| Formula | Space group | Case | Theory | Remark | Average volume per atom [Å3/atom] | expt. |
|---|---|---|---|---|---|---|
| Ag | Fm-3m | +0.75% biaxial strain in the (001) plane | r²SCAN | doubtful: the k-mesh, or the interpolation on it, may be too coarse | 17 | unstrained Ag (Fm-3m): volume 17.06 Å³/atom (diffraction) |
| Ta2VWC2 | P3m1 | - | r²SCAN | - | 13 | - |
| AlBN2 | R3m | - | SevenNet-0 (machine-learned potential) | - | 8 | - |
| half-Heusler titanium cobalt antimonide | - | P = 4 GPa | PBEsol | - | 16 | - |
| Mg2TiSnO6 | R3 | - | rigid-ion Morse (force field) | - | 11 | - |
| ordered Ga0.5Al0.5N | P3m1 | biaxially strained by -1.2% in the (0001) plane | PBEsol | - | 11 | - |
| Ni3Si | Pm-3m | -2.4% uniaxial strain along [110] | PBE | - | 11 | - |
| CaGaGeH | P3m1 | - | LDA | - | 16 | volume 17.90 Å³/atom (diffraction) |
| Ga2AsN | P-4m2 | - | revPBE+D3(BJ) | - | 16 | - |
| MgHgS2 | P-4m2 | - | PET-OMAD-S (machine-learned potential) | - | 24 | - |
| cadmium fluoride | P42/mnm | - | PET-OMAD-S (machine-learned potential) | - | 15 | CdF2 (Fm-3m): volume 13.03 Å³/atom (diffraction) |
| rock-salt SnP | Fm-3m | - | PBEsol | - | 21 | - |
| rock-salt SrS | Fm-3m | at 8 GPa | PBE | - | 24 | SrS (Fm-3m) at ambient pressure: volume 27.26 Å³/atom (diffraction) |
| hexagonal diamond Si | P63/mmc | - | LDA | - | 20 | Si (Fd-3m): volume 20.02 Å³/atom (298 K, diffraction) |
| Zn3CdTe4 | P-43m | - | PBEsol | - | 30 | - |
| B1 strontium selenide | - | - | PET-OMat-S (machine-learned potential) | - | 31 | volume 30.23 Å³/atom (diffraction) |
| C16 Al2Cu | - | P = 3 GPa | PBEsol | - | 14 | Al2Cu (I4/mcm) at ambient pressure: volume 14.96 Å³/atom (diffraction) |
| CuAgIn2Te4 | I-4 | - | PBEsol | - | 31 | - |
| gold | - | - | PBEsol | - | 17 | volume 16.96 Å³/atom (diffraction) |
| TiWAl2 | P4/mmm | - | r²SCAN | - | 16 | - |
| Ca3NGe | Pm-3m | - | PBEsol | - | 22 | volume 21.53 Å³/atom (diffraction) |
| ordered Hg0.5Zn0.5Se | R3m | - | PBE | - | 27 | - |
| NaLaO2 | R-3m | - | LDA | - | 15 | - |
| lanthanum hexaboride | Pm-3m | +3% uniaxial strain parallel to [001] | PBEsol | - | 10 | unstrained LaB6 (Pm-3m): volume 10.26 Å³/atom (diffraction) |
| rock salt strontium oxide | - | - | PBE | - | 18 | volume 17.19 Å³/atom (298 K, diffraction) |
| lithium niobite | P63/mmc | - | PET-MAD-S 1.6 (machine-learned potential) | - | 10 | volume 9.66 Å³/atom (diffraction) |
| L12 AgPt3 | Pm-3m | - | EAM (force field) | - | 15 | volume 14.83 Å³/atom (diffraction) |
| luzonite AlGa3As4 | P-43m | - | PET-OMAD-S (machine-learned potential) | - | 23 | - |
| fcc Ir | Fm-3m | at 7.5 GPa | r²SCAN | - | 14 | Ir (Fm-3m) at ambient pressure: volume 14.15 Å³/atom (diffraction) |
| YGaN2 | P3m1 | biaxially strained by -2.25% in the (11-20) plane | PBEsol | - | 14 | - |
| cadmium telluride | - | P = 4.5 GPa | LAK | - | 34 | CdTe (F-43m) at ambient pressure: volume 34.01 Å³/atom (diffraction) |
| beta-lithium antimonide | - | - | PBEsol | - | 17 | volume 17.64 Å³/atom (diffraction) |